First-principles data

formula & space group & system & functional & remark & result & lab value \\
\hline
Al$_2$B$_4$N$_5$As & P3m1 & at 1.5 gigapascals & PBE+D3(BJ) & - & lattice parameter a 2.586 Å; c lattice constant 21.29 Å; density 3.262 g cm⁻³; mean distance to the closest neighbouring atom 1.680 Å; shortest bond length from Al to its first coordination sphere 1.826 Å; largest Al–ligand distance in the first coordination shell 2.271 Å & - \\
ZrHfO4 & I-4m2 & - & mBJ & - & calculated band-gap energy 5.0 eV & - \\
VTiHf$_2$N$_4$ & P4mm & uniaxial [100] strain of -2.4% & r2SCAN meta-GGA & - & calculated band-gap energy 0.0 eV & - \\
rock-salt VN & - & - & DFT (PBE) & - & average volume per atom 9 A^3/atom & volume = 8.79 Å³/atom (diffraction) \\
orthorhombic perovskite ZrSrO$_3$ & Pnma & +2.25% biaxial strain parallel to (001) & DFT (PBEsol) & - & strain-induced change in total energy 11.30 meV atom⁻¹; average of the two in-plane principal stresses (tension taken as positive) 5.835 GPa & - \\
SnSi5Ge6 & Pmm2 & - & SevenNet-0 (machine-learned potential) & without LO-TO splitting & highest Γ-point phonon frequency 335 cm^-1 & - \\
wurtzite ZnS & P6$_3$mc & - & DFT (PBE) & without LO-TO splitting & highest Γ-point phonon frequency 321 cm^-1 & ZnS (F-43m): highest zone-centre phonon = 277.5 cm⁻¹ (16 K, Raman scattering) \\
Sc2InAlN4 & I-4m2 & - & GW (G0W0@PBEsol) & - & calculated band-gap energy 2.7 eV & - \\